Simulation summary

Formula & Symmetry & Theory & E_form [eV per atom] & measured \\
\hline
GeSi2C2Sn & Imm2 & DFT (PBEsol) & 0.3 & - \\
cubic Ca1 Ga2 & Fd-3m, #227 & SCAN & -0.5 & Ca1 Ga2 (P63/mmc): formation enthalpy -116 kJ/mol, or -0.402 eV per atom (give or take 0.05, at 298 K, by liquid-gallium solution calorimetry) \\
CuBiO2 & R-3m & DFT (PBE) & -0.5 & - \\
trigonal Mg3 Se1 Si1 & P3m1, #156 & r2SCAN meta-GGA & -0.4 & - \\